Calculated properties

At the DFT (PBEsol) level, gamma-copper(I) chloride (started as zinc blende) shows an average volume per atom of 18.6 Å³/atom. When it is measured, the volume is 19.90 Å³/atom (diffraction).